Formula; Space group; Method; Remark; Highest zone-center phonon frequency [cm-1]; experiment
Sn₂SiGe₃; Cm, #8; GGA-PBEsol; without LO-TO splitting; 369; -
ZnSnSe₂; R3m, #160; PET-MAD-S 1.6+D3(BJ) (machine-learned potential); without LO-TO splitting; 253; -
Zn₄MgS₄Se; R3m, #160; PET-MAD-S 1.6 (machine-learned potential); without LO-TO splitting; 394; -
TiZrSi₂; Pmn2₁, #31; PET-OMat-S (machine-learned potential); without LO-TO splitting; 410; -
WNbSi₄; Cmmm, #65; GGA-PBEsol; without LO-TO splitting; 400; -
NbSi₂C₃; P3m1, #156; MACE-MPA-0 (machine-learned potential); without LO-TO splitting; 715; -
CuLiClBr; P3m1, #156; GGA-PBEsol; without LO-TO splitting; 371; -
RuWO₄; Cmmm, #65; PW91; without LO-TO splitting; 746; -
Y₃Si₂I; P-3m1, #164; GGA-PBEsol; without LO-TO splitting; 290; -
BiSb3S3Te3; Cm; PET-MAD-S 1.6+D3(BJ) (machine-learned potential); without LO-TO splitting; 313; -
BiSbSe2Te; R3m; DFT-LDA; without LO-TO splitting; 181; highest zone-centre phonon = 186.6 cm⁻¹ (5 K, polarised Raman scattering)
NbTa₂Si₆; C222, #21; MACE-MPA-0 (machine-learned potential); without LO-TO splitting; 394; -
Bi₂BrI₅; Cm, #8; PET-OMat-S+D3(BJ) (machine-learned potential); without LO-TO splitting; 145; -
Ca₂Si₂As₃Br₃; Cm, #8; GGA-PBEsol; without LO-TO splitting; 391; -
In2Ga2AlP5; Cm; GGA-PBEsol; without LO-TO splitting; 418; -
Al4PAs2Sb; R3m; SevenNet-0 (machine-learned potential); without LO-TO splitting; 416; -
Sn₂CuAu; P-3m1, #164; PET-OMAD-S (machine-learned potential); without LO-TO splitting; 208; -
NiPt₅Si₃; Amm2, #38; PET-OMat-S (machine-learned potential); without LO-TO splitting; 415; -
In₃NiPd; P3m1, #156; GGA-PBEsol; without LO-TO splitting; 202; -
PtIrO₄; Cmmm, #65; MACE-MPA-0 (machine-learned potential); without LO-TO splitting; 630; -
In2TeSe; R3m; PET-OMAD-S+D3(BJ) (machine-learned potential); without LO-TO splitting; 214; -
ZnNiS₄; P2₁/c, #14; MACE-MPA-0 (machine-learned potential); without LO-TO splitting; 451; -
PtGe₄; P4/nbm, #125; GGA-PBEsol; without LO-TO splitting; 203; -
ZnCo₂Fe; P4/mmm, #123; GGA-PBE; without LO-TO splitting; 273; -